crystal	symmetry	system	method	result	measured
ordered Ga0.8Al0.2As	I-4, #82	-0.8% (001) biaxial strain	PBEsol	a 8.924 Å; lattice parameter c 5.732 Å; density ρ 4.951 g/cm3; mean nearest-neighbour distance 2.455 Å; shortest Ga–neighbor distance in the first coordination shell 2.457 Å; d_max from Ga to its first coordination shell 2.459 Å	-
cubic SrZrO3	Pm-3m, #221	-	optB88-vdW	volume 14.5 Å³/atom	SrZrO3 (Pnma): volume 13.79 Å³/atom (diffraction)
Sn2GeSiO8	Cmm2	-	PBE	volume 10.9 Å³/atom	-
SrIn2Se4	Cccm, #66	-	PBEsol	average electron effective mass 0.20 mₑ	-